In experiments on CaTl (Pm-3m), the formation enthalpy is -163.2 kJ/mol.
Q: What does r2SCAN give for CsCl-type CaTl in Pm-3m?
A: The ΔH_f is -0.54 eV atom⁻¹.

In experiments on Ag2SO4 (Fddd), a = 5.796, b = 10.224, c = 12.667 Å (diffraction, on the paper's own axes) and the density is 5.4 g/cm³.
Task: estimate the PBE+D3(BJ) result for orthorhombic Ag2SO4.
Answer: a-axis length 5.564 Å, unit-cell parameter b 11.12 Å, length of lattice vector c 12.50 Å, crystal density 5.354 g/cm3 and mean nearest-neighbour (NN) spacing 1.739 Å

Q: What does rSCAN give for CuGaOTe in R3m (at 2 GPa)?
A: The density of states within about 0.2 eV of the Fermi energy is 0.359 states/eV per atom.

Task: estimate the r2SCAN result for Ba2TiPbO6 in P4mm.
Answer: electron effective mass m* 0.42 m₀

In the lab, In0.5Ga0.5Sb (alloy, F-43m) shows a band gap of 0.43 eV.
Q: What does PBE+D3(BJ) give for CuPt-ordered In0.5Ga0.5Sb?
A: The calculated energy gap is 0.00 eV.

Task: estimate the PBEsol result for TaV2MoO6 in R3 (uniaxial strain ∥ [0001]: +1%, transverse dimensions constant).
Answer: magnetization M 0.32 μB per atom

Task: estimate the PBE+D3(BJ) result for NbSSe in P-6m2.
Answer: ΔH_f -1.01 eV atom⁻¹

Task: estimate the PBEsol result for RuMo2Si6 in P-3m1 (same cell size and shape as RuCo2Si6).
Answer: density of states within about 0.2 eV of the Fermi energy 0.646 states/eV per atom

In experiments on Fe (Fm-3m), the Young's modulus is 120 GPa (austenite (fcc), 1185 K, dynamic technique), the C11 is 154 GPa (fcc, 1428 K), the C12 is 122 GPa (fcc, 1428 K) and the C44 is 77 GPa (γ (fcc), single crystal, 1428 K, adiabatic, approximate). In experiments on Fe (Im-3m), the shear modulus is 81.6 GPa (293 K). In experiments on Fe (α, Im-3m), the Poisson's ratio is 0.28 (293 K).
Q: What does SevenNet-0 (machine-learned potential) give for fcc Fe in Fm-3m (remark: not the ground state)?
A: The modulus of rigidity (Hill average) is 53.95 GPa, the Hill-averaged Young's modulus is 108.1 GPa, the single-crystal elastic constant C11 is 48.49 GPa, the single-crystal elastic constant C12 is 29.98 GPa, the single-crystal elastic constant C44 is 138.6 GPa and the Poisson's ratio (Hill) is 0.002.

Task: estimate the rev-vdW-DF2 result for SrGa2 in P6/mmm (-4.5% strain applied along the [1-100] axis) (remark: without LO-TO splitting).
Answer: highest phonon wavenumber at q = 0 (without LO–TO splitting) 245 cm^-1

Q: What does PBEsol give for Y2SiGeO7 in Cm?
A: The mean atomic volume is 13.5 Å3/atom.

Task: estimate the HSE06@PBE result for WMoO6 in P4cc.
Answer: calculated direct band gap 2.465 eV

Q: What does PBEsol give for Mg3CuO4 in Pm-3m (+0.5% biaxial strain in the (001) plane)?
A: The density of states within about 0.2 eV of the Fermi energy is 0.172 states/eV per atom, the E_strained − E_unstrained is 0.340 meV/atom and the average in-plane stress (tensile positive) is 1.563 GPa.

Task: estimate the WC result for KAu2BN2 in I4/mmm.
Answer: density of states within about 0.2 eV of the Fermi energy 0.359 states/eV per atom

Task: estimate the PBE result for Ti2CN in R-3m (uniaxial strain ∥ [1-100]: +4.5%, transverse dimensions constant).
Answer: mean nearest-neighbour (NN) spacing 2.162 Å, minimum first-shell distance around N 2.165 Å and longest N–X distance (X = first-shell neighbor) 2.228 Å

Q: What does WC give for EuAl2Si2 in P-3m1 (+1% uniaxial strain along [0001]) (remark: doubtful)?
A: The density of states within about 0.2 eV of the Fermi energy is 0.552 states/eV per atom and the near-E_F spin polarization is 73.03 %.

Task: estimate the GW (G0W0 from PBE) result for In2GaAlS6 in Cm.
Answer: calculated direct band gap 2.502 eV

Q: What does SevenNet-0 (machine-learned potential) give for Li2TaNbO6 in C2?
A: The mean atomic volume is 12.5 Å3/atom.

Q: What does r²SCAN+D3(BJ) give for ordered WS0.75Te1.25 in Pm (+1% strain applied along the [010] axis)?
A: The density of states within about 0.4 eV of the Fermi energy is 0.226 states/eV per atom, the E_strained − E_unstrained is 1.128 meV/atom and the tension-positive uniaxial stress is 1.463 GPa.

Task: estimate the r2SCAN result for Ir2B3 in C2/m (-0.75% strain applied along the [001] axis).
Answer: calculated energy gap 0.00 eV

Task: estimate the PET-OMAD-S (machine-learned potential) result for ordered Zr0.5Ti0.5O2 in Cm (-0.8% strain applied along the [010] axis).
Answer: mean atomic volume 13.3 Å3/atom

Task: estimate the LDA result for CoNiSi2 in P21 (+2% uniaxial strain along [001], other dimensions held).
Answer: density of states within about 0.2 eV of the Fermi energy 0.394 states/eV per atom, E_strained − E_unstrained 4.297 meV/atom and tension-positive uniaxial stress 6.375 GPa

Q: What does PBEsol give for Ga3B2N5 in I-4m2 (+3% shear strain between [001] and [110]) (remark: doubtful)?
A: The electron effective mass m* is 0.44 m₀.

Q: What does PET-OMAD-S (machine-learned potential) give for YInGa2N4 in Cm?
A: The mean atomic volume is 11.7 Å3/atom.

Q: What does PBE give for ordered Si0.25Ge0.75O2 in C2?
A: The directionally averaged hole effective mass (harmonic mean) is 2.829 m₀.

Task: estimate the MACE-MPA-0 (machine-learned potential) result for SnReS2Se2 in Cm (remark: doubtful: it includes the strain energy of another functional's geometry).
Answer: ΔH_f -0.19 eV atom⁻¹

Task: estimate the PBE result for MnFe2Ni3P2 in C2.
Answer: ΔH_f -0.40 eV atom⁻¹

Q: What does revPBE give for monoclinic AlNbO4?
A: The calculated energy gap is 3.47 eV.

Task: estimate the MACE-MPA-0 (machine-learned potential) result for WMo5C6 in Amm2 (-1% strain applied along the [001] axis).
Answer: mean atomic volume 10.2 Å3/atom

Q: What does r²SCAN+D3(BJ) give for demicheleite-(Br) (BiSBr) (uniaxial strain ∥ [010]: +2.25%, transverse dimensions constant)?
A: The electron effective mass m* is 0.43 m₀.

Q: What does PBE give for Pb3CdS4 in R-3m (+1% biaxial strain in the (0001) plane)?
A: The mean atomic volume is 25.7 Å3/atom.

When InAs0.5Sb0.5 (alloy, zinc blende, F-43m) is measured, the band gap is 0.11 eV (film, 5 K, magneto-infrared transmission).
Q: What does PBEsol give for ordered InAs0.5Sb0.5 in P3m1 (biaxially strained by +3% in the (0001) plane)?
A: The calculated energy gap is 0.00 eV.